With r2SCAN+D3(BJ), we obtain for TaW3S4Se4 (Pm) a density of states within about 0.4 eV of the Fermi energy of 0.263 states/eV per atom.

Calculations on SnGeSeTe (R3m) with SevenNet-l3i5 (machine-learned potential) yield a bulk elastic modulus of 34 GPa.

With PET-OMat-S (machine-learned potential), we obtain for LaTeCl (P4/nmm) a cell volume per atom of 28.8 Å³ per atom.

Calculations on a neutral Co-on-Pt antisite in CrCoPt2 (P4/mmm) (32-atom cell, from the pure elements) with SevenNet-l3i5 (machine-learned potential) yield an energy of formation of 0.52 eV.

With r2SCAN, we obtain for the (100) surface plane of Sc2GeTe4 (I-4m2) (5.8 Å thick film) an ionisation energy of 5.08 eV.

With PBEsol, we obtain for MgHfPt2Bi2 (I-42d) a minimum optical phonon frequency ω_min at the Γ point (imaginary modes negative) of 62.38 cm-1.

Calculations on TiNb2N3 (P-6m2) with SevenNet-0 (machine-learned potential) yield a minimum optical phonon frequency ω_min at the Γ point (imaginary modes negative) of 124.0 cm-1.

With r2SCAN, we obtain for SrRu2O6 (P-31m) a unit-cell parameter a of 5.266 Å and a unit-cell edge length c of 5.119 Å. Measurements on it find a = 5.207, c = 5.222 Å (7.5 K, neutron powder diffraction).

With r2SCAN, we obtain for Au2Ag3 (R-3m) a calculated E_gap of 0.00 eV.

Calculations on the (001) surface plane of AgInSn3 (C2/m) (11.6 Å thick film) with HISS yield a calculated E_gap of 0.00 eV.

Calculations on the (100) surface plane of Ga2Al3As3Sb2 (Imm2) (8.3 Å thick film) with PET-OMAD-S (machine-learned potential) yield a γ_surf of 0.63 J/m^2.

Calculations on CdGa2HfO6 (P-3m1) with LDA (remark: doubtful: it includes the strain energy of another functional's geometry) yield an E_form of -2.46 eV per atom.

Calculations on the (010) surface plane of Tl2Se3 (C2/c) (6.3 Å thick film) with r2SCAN yield a γ_surf of 0.16 J/m^2.

With PBEsol, we obtain for the (110) surface plane of RbK2H2F (I4/mmm) (5.6 Å thick film) a γ_surf of 0.15 J/m^2.

Calculations on the (110) surface plane of AuBi (Fm-3m) (10.3 Å thick film) with r2SCAN+SOC yield a vacuum work function of 4.43 eV.

Calculations on MgCd3ZnTe5 (R3m) with r2SCAN yield a hole effective mass (harmonic mean over directions) of 0.266 m_0.

With HSE06, we obtain for a neutral copper monovacancy in Ag7Cu (I4/mmm) (32-atom supercell, Ag-rich conditions) (remark: doubtful: it includes the strain energy of another functional's geometry) an energy of formation of 0.85 eV.

Calculations on Hf3Zr2S2Se8 (Cm) with r2SCAN+D3(BJ) yield a cell volume per atom of 24.8 Å³ per atom.

Calculations on the (001) surface plane of CoPt5Ni6 (Immm) (5.6 Å thick film) with PBEsol yield a magnetization M of 0.69 μB/atom.

With PBEsol, we obtain for a (001) surface slab of WCr (roughly 12 Å in thickness, outermost W sites occupied by Mo) a density of states within about 0.2 eV of the Fermi energy of 0.930 states/eV per atom.

Calculations on the (010) surface of Sc2HfNiCu2Al3 (Amm2) (6.0 Å film) with r2SCAN yield a vacuum work function of 3.50 eV.

With r2SCAN, we obtain for Pb substituting for In in InFeF3 (Pm-3m) (1 in 8) (remark: doubtful: the cells may be in different spin or electronic states, so their differences needn't come from the stated change) a ΔE_sub of -0.04 eV.

With HSE06, we obtain for a gold dopant on a cadmium site in AgCuCdGeSe4 (I-4) (1 out of 4) (remark: doubtful: it includes the strain energy of another functional's geometry) a ΔE_sub of 2.07 eV.

Calculations on Te substituting for Ga in zinc-blende GaSb (F-43m) (1 in 16) with AM05 (remark: doubtful: it includes the strain energy of another functional's geometry) yield a ΔE_sub of 1.95 eV.